Compound & Symmetry & Case & Method & Remark & Result & measured \\
\hline
rock-salt lead monosulfide & - & +1.5% uniaxial strain along [110] & rVV10 & - & volume 27.5 A^3/atom & unstrained PbS (Fm-3m): volume = 25.91 Å³/atom (150 K, diffraction) \\
Mg2Ge2PBiAs2 & C2 & - & vdW-DF-cx & doubtful: the gap is so narrow that the bands may be inverted & electron effective mass 0.04 m0 & - \\
AsSeCl & C2/m, monoclinic & - & HSE06+D3(BJ) & - & formation energy -0.38 eV atom⁻¹ & - \\
In₂GaAlN₄ & P-42m, tetragonal & -1% biaxial strain in the (001) plane & GGA-PBEsol & - & total energy per atom referenced to zero strain 1.766 meV/atom; avg. in-plane stress (+ = tension) -1.995 GPa & - \\
NiAs-type IrSb & - & +3.6% uniaxial strain along [1-100], other dimensions held & GGA-PBEsol & without LO-TO splitting & highest Γ-point phonon frequency 173 cm⁻¹ & - \\
Fe₃Ni₂ & C2/m, monoclinic & - & OFR2 & - & calculated band-gap energy 0.00 eV & - \\
Zn2SnSe4 & I-42m & - & HSE & - & volume 26.2 A^3/atom & - \\
BaCaH2N2 & I41md & - & r²SCAN & - & highest zone-center phonon frequency of the computed cell 3343 cm⁻¹ & - \\
CaYCuGa & F-43m & - & r²SCAN & doubtful & electron-phonon resistivity at 300 K 48.1 μΩ cm & - \\
BiSb₃Se₄Te₂ & Pm, monoclinic & - & HSE06+D3(BJ) & - & calculated smallest valence-to-conduction band gap at the same k-point 0.666 eV; hole effective mass (harmonic mean over directions) 0.142 m0 & - \\
InGa₄Al₂As₇ & R3m, rhombohedral & - & PBE0+SOC & - & calculated band-gap energy 1.65 eV & - \\
CaNi2PtAl2 & Cmmm & - & GAM & - & volume 16.1 A^3/atom & - \\
VGe₂ (vanadium digermanide) & I4/mmm, tetragonal & - & r²SCAN & - & volume 14.5 A^3/atom & - \\
BaCaBO3F & P-6 & - & r2SCAN+D3(BJ)-ATM & - & static k value 11.9 & - \\
Sr₂YLaIr & P4/mmm, tetragonal & - & revTPSS & - & volume 38.2 A^3/atom & - \\
MnSnF₆ & R-3, rhombohedral & - & LDA & not the ground state & net magnetization 0.62 μB per atom & - \\